First-principles data

formula & space group & case & theory & remark & result & measured \\
\hline
D022 VPt3 & I4/mmm & +1.5% uniaxial strain along [110], other dimensions held & DFT-r2SCAN & - & magnetization M 0.27 μB/atom & unstrained VPt3 (I4/mmm): saturation moment per atom = 0.025 μB (4.2 K, high-field magnetization to 150 kOe) \\
Cd3Te2Cl2 & I213 & - & PBEsol+D3 & - & hole effective mass (harmonic mean over directions) 2.157 m_e & - \\
Pb2MgN6C6O6 & R-3 & - & DFT-PBEsol & doubtful: the cell isn't fully relaxed & average volume per atom 10.7 Å³/atom & - \\
Rh$_4$W & I4/mmm, tetragonal & - & MACE-MPA-0 (machine-learned potential) & - & B$_0$ 272 GPa & - \\
Si5C2Ge3 & R3m & at 6 GPa & DFT-r2SCAN & - & lowest Γ-point phonon frequency excluding acoustic modes (imaginary reported as negative) 65.56 cm-1 & - \\
Lu2Ti2O7 & C2/m & +3% uniaxial strain along [001] & DFT-PBEsol & without LO-TO splitting & highest phonon wavenumber at q = 0 (without LO–TO splitting) 830 cm-1 & - \\
Al$_2$GaP$_2$As & P3m1, trigonal & biaxial ε$_∥$ = +1.5%, (0001) plane & DFT-r2SCAN & - & average volume per atom 21.7 Å³/atom & - \\
Al$_3$Ag & C2/c, monoclinic & - & DFT-PBEsol & - & near-Fermi-level density of states (DOS, window half-width ≈ 0.2 eV) 0.353 states/eV per atom & - \\